Simulation summary

Task: estimate the PET-OMat-S (machine-learned potential) result for LaMnSi₂ (Cmcm, no. 63) ((100) biaxial strain, ε = -2%).
Answer: mean atomic volume 18.1 A^3/atom
As measured, unstrained LaMnSi2 (Cmcm) has a volume of 18.86 Å³/atom (293 K, diffraction).